| crystal | space group | case | theory | volume [Å³/atom] | lab value |
|---|---|---|---|---|---|
| wurtzite InP | P63mc | - | GGA-PBE | 26 | InP (F-43m): volume = 25.41 Å³/atom (diffraction) |
| Zn3STe2 | P-3m1, trigonal | - | GGA-PBE | 21 | - |
| Li2BiNbO6 | Amm2 | -1.5% uniaxial strain along [010] | GGA-PBE | 15 | - |
| AlB2N3 | Amm2 | - | rVV10 | 11 | - |
| Ga5AlAs6 | P3m1 | -2.4% biaxial strain in the (0001) plane | PET-OMAD-S (machine-learned potential) | 22 | - |
| ordered Ga1.5Al0.5BN3 | Amm2, orthorhombic | - | rev-vdW-DF2 | 13 | - |
| ScGaAlN3 | P3m1, trigonal | - | GGA-PBEsol | 12 | - |
| defect chalcopyrite zinc thiogallate | I-4, tetragonal | - | PET-OMAD-S (machine-learned potential) | 20 | - |
| TaWMo2S8 | Pmm2, orthorhombic | uniaxially strained by +1.6% along [001] | PBE+D3(BJ) | 18 | - |
| HfSi3C2Ge2 | P3m1 | - | rev-vdW-DF2 | 15 | - |
| TiCoGe | P-62m | - | GGA-PBEsol | 13 | - |
| ZrSi2N4 | Pm, monoclinic | uniaxially strained by -1.2% along [010] | PET-OMat-S (machine-learned potential) | 12 | - |